Simulation summary

CeZr3 (space group Pm-3m) | PBE | average volume per atom 24 Å3/atom
Co3Pd4Ni3 (space group Cm), -0.8% [100] uniaxial strain | PBEsol | mean density of states in a window of roughly ±0.2 eV centred on E_F 1.180 states/eV per atom | electron spin polarization in an energy window around E_F -75.10 % | highest spin moment of any atom 1.934 μ_B | elastic strain energy 0.256 meV/atom | uniaxial stress σ (positive in tension) -0.900 GPa
In2GaSb2P (space group Cm) | PET-MAD-S 1.6 (machine-learned potential) | minimum optical phonon frequency ω_min at the Γ point (imaginary modes negative) 52.20 cm⁻¹
In2GaAl2N5 (space group R3m), -2.4% equibiaxial strain in (0001) | PBEsol | a 3.198 Å | c-axis lattice parameter 41.08 Å | crystal density 5.796 g cm⁻³ | mean nearest-neighbour distance 1.930 Å | smallest first-neighbour distance of aluminum 1.856 Å | longest Al–neighbour distance in the first coordination sphere 1.936 Å
AuAlGa (space group F-43m) | r2SCAN | mean density of states in a window of roughly ±0.2 eV centred on E_F 0.277 states/eV per atom | ⟨v_F⟩ 12.09 10⁵ m/s | Voigt–Reuss–Hill shear modulus 30.75 GPa | aggregate Young's modulus Y (VRH) 84.35 GPa | elastic modulus C11 134.4 GPa | elastic modulus C12 96.96 GPa
Sr2SnNbO6 (space group P4/mmm) | SevenNet-l3i5 (machine-learned potential) | minimum optical phonon frequency ω_min at the Γ point (imaginary modes negative) 44.22 cm⁻¹
BiAsO4 (space group I-4) | PBEsol | minimum optical phonon frequency ω_min at the Γ point (imaginary modes negative) 46.09 cm⁻¹
Li2NbSbO6 (space group R-3) | HSE06@PBE | calculated band-gap energy 4.4 eV
cubic BaZrO3, +1.6% [111] uniaxial strain | LDA | minimum optical phonon frequency ω_min at the Γ point (imaginary modes negative) 89.70 cm⁻¹ | ⟨ε_∞⟩ 4.930; vs experiment: unstrained BaZrO3 (Pm-3m): electronic permittivity = 4
CoFe (space group Cmmm) | PBEsol | crystal density 8.704 g cm⁻³ | mean nearest-neighbour distance 2.413 Å | a 2.783 Å | b 3.991 Å | c-axis lattice parameter 3.943 Å | minimum distance from Co to any other atom 2.413 Å; vs experiment: CoFe (phase not stated): density = 8031 kg/m³
GaAlNP (space group P3m1) | LDA | incompressibility 122 GPa
BaB6 (space group Pm-3m), -1.5% equibiaxial strain in (111) | PET-OMat-S (machine-learned potential) | elastic strain energy 5.029 meV/atom | mean in-plane stress (negative in compression) -4.924 GPa
AgCu2Bi (space group F-43m) | PBEsol (remark: doubtful: the cell is unstable against strain in DFT) | elastic modulus C11 81.92 GPa | elastic modulus C12 105.4 GPa | elastic modulus C44 -61.20 GPa
chalcopyrite MgSiN2 (space group I-42d), pressure: 2.5 GPa | LAK | calculated band-gap energy 4.5 eV; vs experiment: MgSiN2 (wurtzite-type superstructure, orthorhombic, Pna21) at ambient pressure: band gap = 5.6 eV (powder, X-ray absorption and emission spectroscopy)
Ba7CaPb8O24 (space group Pm-3m) | PBE | formation energy from the elements -1.6 eV atom⁻¹
AgCuSn (space group I4/mmm) | PBEsol | mean density of states in a window of roughly ±0.2 eV centred on E_F 0.332 states/eV per atom